Computed values

As measured, ZnSnP2 (I-42d) has an ionisation energy of 5.2 eV. r²SCAN+rVV10 predicts that a ZnSnP2(10-10) slab in P31m has an ionization energy of 4.94 eV.